Calculated properties

tetragonal Ba₂YTaO₆ by PET-MAD-S 1.6 (machine-learned potential) -> lowest Γ-point phonon frequency excluding acoustic modes (imaginary reported as negative) -39.82 1/cm
copper mercury indium telluride CuHgInTe₃ in Cm by vdW-DF-cx -> mean atomic volume 32.2 Å3/atom
strontium tin sulfide Sr₂SnS₃ in C2/c by AK13 -> calculated E_g 2.86 eV
H in Pa-3, at 1 GPa by r2SCAN+D3(BJ) (remark: doubtful: two programs disagree under rVV10) -> lowest Γ-point phonon frequency excluding acoustic modes (imaginary reported as negative) 118.2 1/cm
Cd2Ag3 in Immm, -1.5% uniaxial strain along [001] by r²SCAN (remark: without LO-TO splitting) -> highest Γ-point phonon frequency 140 1/cm
NbMo₃Pd₈ intermetallic in C2/m by GGA-PBEsol -> electronic density of states near the Fermi level (within about 0.4 eV) 0.628 states/eV per atom, G_VRH 108.0 GPa, Young's modulus E in the Hill approximation 282.4 GPa, Voigt-Reuss-Hill Poisson ratio ν_VRH 0.307, polycrystalline P-wave velocity 5.783 km/s, polycrystalline transverse sound velocity 3.052 km/s
scandium cobalt aluminum silicide Sc₃CoAl₃Si₂ in P-62m by TM -> electronic density of states near the Fermi level (within about 0.4 eV) 0.343 states/eV per atom
strontium copper antimonide SrCuSb in P-6m2 by GGA-PBEsol -> direction-averaged ρλ 46.67 10⁻¹⁶ Ω m², basal-plane ρλ 42.02 10⁻¹⁶ Ω m², bulk resistivity × MFP, c direction 59.96 10⁻¹⁶ Ω m², Voigt-Reuss-Hill Poisson ratio ν_VRH 0.246, polycrystalline P-wave velocity 4.102 km/s, polycrystalline transverse sound velocity 2.381 km/s [measured: SrCuSb (P63/mmc): longitudinal speed of sound = 4.237 km/s (polycrystal, 295 K, ultrasonic pulse), transverse speed of sound = 2.5 km/s (polycrystal, 295 K, ultrasonic pulse)]